First-principles data

[r2SCAN] trigonal MoZr4Ge3 (space group No. 162), (0001)-oriented surface: E_vac − E_F = 3.15 eV
[HSE06] triclinic Mo2CaO4 (space group No. 2): average volume per atom = 12.0 Å³ per atom
[AMSET without the carriers' screening of phonons (r2SCAN's bands fitted to HSE06's, with spin-orbit coupling)] Cu3TiTe3I (space group R3m), temperature: 300, bands: hse06, carriers: electrons, doping: 19: n-type carrier mobility at 300 K computed with AMSET = 32 cm²/(V s), μ_e (AMSET, 300 K, second-best axis) = 34 cm²/(V s), ratio of POP to total scattering rate for electrons in the pristine crystal at T = 300 K = 68 %, Fröhlich scattering rate for electrons in the pristine material at 300 K = 20.1 per ps, μ_e (n = 10¹⁹ cm⁻³, 300 K, AMSET) = 16 cm²/(V s), electron conductivity σ_n at 300 K (10¹⁹ electrons/cm³, AMSET) = 26 S/cm
[HSE06] orthorhombic Ag3NaSi2O6 (space group No. 29): calculated direct gap E_g^dir = 2.49 eV
[PBEsol, for the best-conducting or the mean polarisation] orthorhombic Sn4MgPr2 (space group No. 62), wavelength: 633, thickness: 10 (remark: above a zero of ε1 at 2.04 eV that is too damped to count): lowest plasmon excitation energy (polarization-averaged or polarized along the best-conducting direction) = 12.85 eV
[r2SCAN] W6ReIr (space group Pm-3): D_calc = 19.68 g cm⁻³, energy relative to the most stable decomposition products = 93 meV per atom, cohesive energy of the solid = 7.81 eV per atom, total density of states (TDOS) at E_F = 0.76 per eV per atom
[r2SCAN+U] monoclinic V2NiO6 (space group No. 12): average volume per atom = 11.0 Å³ per atom; vs measured: V2NiO6 (P-1): volume = 10.88 Å³/atom (diffraction)
[r2SCAN+rVV10] HgTiO3 (space group R-3c): calculated E_gap = 1.83 eV
[Boltzmann equation in PET-MAD, on a structure that the potential relaxed and DFT didn't] hexagonal MgSe (space group No. 186), temperature: 300, grain: 20: average κ_L at 300 K (MLIP, BTE) = 23.15 W m-1 K-1, MLIP-BTE lattice thermal conductivity κ_L in the best-conducting direction at 300 K = 25.67 W m-1 K-1, min. principal κ_L (300 K, BTE, MLIP) = 21.89 W m-1 K-1, ratio of maximum to minimum directional lattice thermal conductivity at 300 K from the Boltzmann transport equation with a machine learning interatomic potential = 1.17, average isotopically pure lattice thermal conductivity at 300 K (BTE, machine-learning potential) = 25.35 W m-1 K-1, phonon ⟨Γ/ω⟩ at 300 K (MLIP, BTE) = 0.74 %
[r2SCAN] MgCdP4 (space group Pc): total magnetic moment per atom = 0.00 μB/atom
[PBEsol] AgIn3 (space group Pm-3m): total magnetic moment per atom = 0.00 μB/atom
[r2SCAN] orthorhombic Ti4CN2 (space group No. 65): average volume per atom = 11.0 Å³ per atom
[Boltzmann equation in r2SCAN] AgCuGa2Se4 (space group I-4): r2SCAN BTE coherent share of κ_lat at 300 K = 5.31 %, κ_L,max/κ_L,min at 300 K (r2SCAN, BTE) = 1.06, minimum over directions of the lattice thermal conductivity κ_l at 300 K from r2SCAN Boltzmann transport = 2.10 W m-1 K-1, average phonon linewidth-to-frequency ratio at 300 K from the Boltzmann transport equation with r2SCAN = 3.44 %, orientationally averaged κ_lat at 300 K from r2SCAN = 2.2 W m-1 K-1
[r2SCAN+DMFT at 600 K with J = 0.85 eV and a fixed double counting, paramagnetic, with an assumed rate for phonons] hexagonal Pt3V (space group No. 194), j: 0.85, double counting: fixed, bands: r2scan, kelvin: 600 (remark: with mostly assumed scattering): DMFT-calculated dc resistivity in the PM phase at 600 K = 61 micro-ohm cm
[r2SCAN] tetragonal WTaSi4 (space group No. 129), (112)-oriented surface: surface energy γ = 2.49 J/m²
[HSE06] monoclinic ZnSb2 (space group No. 14): calculated E_gap = 0.88 eV
[r2SCAN] cubic Mg6TlNaSe2S6 (space group No. 225): total magnetic moment per atom = 0.00 μB/atom
[r2SCAN] AlS (space group Pnnm): reflectance at a wavelength of 58.4 nm from time-dependent density functional theory = 5.3 %, reflectance at a wavelength of 30.4 nm from time-dependent density functional theory = 0.17 %, attenuation length at a wavelength of 58.4 nm from time-dependent DFT = 29.0 nm, attenuation length at a wavelength of 30.4 nm from time-dependent DFT = 426.7 nm
[r2SCAN] trigonal SnMg6O3 (space group No. 164): formation energy per atom = -1.65 eV per atom
[r2SCAN+rVV10] triclinic NbTe3I (space group No. 2): D_calc = 5.73 g cm⁻³, cohesive energy of the solid = 3.54 eV per atom
[r2SCAN+rVV10] rhombohedral In7Ge2P7 (space group No. 160): total magnetic moment per atom = 0.00 μB/atom
[r2SCAN+rVV10] orthorhombic RhNbGe (space group No. 62), (210)-oriented surface: surface energy γ = 2.31 J/m²
[Boltzmann equation in PET-MAD, on a structure that the potential relaxed and DFT didn't] rhombohedral TaAl2LiO6 (space group No. 146), temperature: 300, grain: 20: average κ_L at 300 K (MLIP, BTE) = 6.77 W m-1 K-1, MLIP-BTE lattice thermal conductivity κ_L in the best-conducting direction at 300 K = 6.95 W m-1 K-1, min. principal κ_L (300 K, BTE, MLIP) = 6.40 W m-1 K-1, ratio of maximum to minimum directional lattice thermal conductivity at 300 K from the Boltzmann transport equation with a machine learning interatomic potential = 1.09, average isotopically pure lattice thermal conductivity at 300 K (BTE, machine-learning potential) = 6.80 W m-1 K-1, phonon ⟨Γ/ω⟩ at 300 K (MLIP, BTE) = 1.78 %
[r2SCAN+U+rVV10] trigonal TiCaCl6 (space group No. 150): D_calc = 2.46 g cm⁻³, energy relative to the most stable decomposition products = 33 meV per atom